First-principles data

Task: estimate the SevenNet-l3i5+D3(BJ) (machine-learned potential) result for ordered MgS₀.₂Se₀.₆Te₀.₂ (#44).
Answer: average volume per atom 26.3 Å³ per atom

Q: What does DFT-PBEsol give for a 2D slab of ordered ScSbSe₀.₅STe₁.₅ (remark: doubtful)?
A: The ionization potential (IP) is 5.47 eV.

Q: What does HSE06@PBE give for a (110) film of Cs2PtBr6 (about 8 Å thick (on the ordered crystal's own axes), with F for the outermost Br)?
A: The CBM depth below vacuum is 3.90 eV.

Task: estimate the DFT-r2SCAN result for neutral antisite Hf on the Sn sublattice (Hf(Sn)) (site 1 of 2) in Sn₂HfGeO₈ (#44) (36-atom cell).
Answer: mean outward displacement of first-shell atoms from the defect site -0.001 Å and maximum atomic displacement in the host lattice 0.016 Å

Q: What does DFT (LDA) give for ScLaY₂Si₄O₁₄ (#5)?
A: The E_mix (ref. YScSi₂O₇ and YLaSi₂O₇, both C2) is 21.23 meV per atom.

Q: What does PET-OMat-S (machine-learned potential) give for MnP-type NiSi (#62)?
A: The average volume per atom is 12.1 Å³ per atom.
Experimentally, it has a volume of 12.09 Å³/atom (diffraction).

Task: estimate the DFT-PBE result for a (100)-oriented surface of PtPd (#129) (5.5 Å film) (remark: doubtful: it includes the strain energy of another functional's geometry).
Answer: γ_surf 1.77 J m⁻²

Task: estimate the DFT (LDA) result for GaAlSb2 (P-4m2).
Answer: average volume per atom 28.1 Å³ per atom

Q: What does DFT (LDA) give for a 2D slab of MoTaSe₄?
A: The electronic DOS in a window of about ±0.4 eV centered on the Fermi energy is 0.568 states/eV per atom.

Task: estimate the LDA (VWN)+U result for a 2D slab of PtMnS₄ (#10) (1 layer).
Answer: maximum local spin moment 3.403 μB

Task: estimate the DFT-PBE result for In substituting for Sn in ZrPdSn (F-43m) (1 in 8).
Answer: computed largest spacing between adjacent energy levels near the Fermi level 0.461 eV and computed energy of the lowest unoccupied state relative to the highest occupied state 0.000 eV

Q: What does revPBE give for a (110)-oriented surface of L10 GaTi (9.8 Å film)?
A: The workfunction is 3.63 eV.